First-principles data

According to HLE17, Cu1 F1 Se1 Sr1 (space group P4/nmm) has an onset of strong absorption (10 per μm) of 3.427 eV, a reflectance at 589 nm of 16.80 %, a refractive index at 589 nm of 2.389, an extinction coefficient at 589 nm of 0.001, a refractive index at 193 nm of 2.060 and an extinction coefficient at 193 nm of 1.120.

According to AM05, BeZn3Se2Te2 (space group Pmm2) has an onset of strong absorption (10 per μm) of 2.513 eV, a reflectance at 589 nm of 27.93 %, a refractive index at 589 nm of 3.234, an extinction coefficient at 589 nm of 0.155, a refractive index at 193 nm of 1.676 and an extinction coefficient at 193 nm of 2.493.

At the r²SCAN level, Ge2 Lu2 O5 (space group P3̄m1) shows an onset of strong absorption (10 per μm) of 2.509 eV, a reflectance at 589 nm of 22.19 %, a refractive index at 589 nm of 2.725, an extinction coefficient at 589 nm of 0.363, a refractive index at 193 nm of 1.962 and an extinction coefficient at 193 nm of 1.151.

According to mBJ, 4H-zinc sulphide (biaxially strained by +1% in the (112̄0) plane) has an onset of strong absorption (10 per μm) of 4.914 eV, a reflectance at 589 nm of 14.05 %, a refractive index at 589 nm of 2.199, an extinction coefficient at 589 nm of 0.000, a refractive index at 193 nm of 2.916 and an extinction coefficient at 193 nm of 1.139. Experiment gives unstrained ZnS (F-43m) a refractive index of 2.2653 (at 2000 nm, minimum deviation in a prism).

According to r²SCAN, As1 O8 P1 Sr2 Zn1 (space group R3m) has an onset of strong absorption (10 per μm) of 4.608 eV, a reflectance at 589 nm of 9.270 %, a refractive index at 589 nm of 1.875, an extinction coefficient at 589 nm of 0.000, a refractive index at 193 nm of 2.127 and an extinction coefficient at 193 nm of 0.308.

According to M06-HF, ScAl3N4 (space group Amm2) (C2 order) has an onset of strong absorption (10 per μm) of 10.45 eV, a reflectance at 589 nm of 8.464 %, a refractive index at 589 nm of 1.821, an extinction coefficient at 589 nm of 0.000, a refractive index at 193 nm of 1.960 and an extinction coefficient at 193 nm of 0.000.

At the GGA-PBEsol level, Ca₅Bi₂O₂ (calcium bismuth oxide) (space group P4/mmm) (biaxially strained by +3.6% in the (001) plane) shows an onset of strong absorption (10 per μm) of 1.506 eV, a reflectance at 589 nm of 32.79 %, a refractive index at 589 nm of 3.251, an extinction coefficient at 589 nm of 1.130, a refractive index at 193 nm of 0.978 and an extinction coefficient at 193 nm of 1.531.

According to mBJ, Pb₃ZnSe₄ (lead zinc selenide) (space group P4̄3m) has an onset of strong absorption (10 per μm) of 2.374 eV, a reflectance at 589 nm of 26.24 %, a refractive index at 589 nm of 3.100, an extinction coefficient at 589 nm of 0.015, a refractive index at 193 nm of 1.308 and an extinction coefficient at 193 nm of 1.547.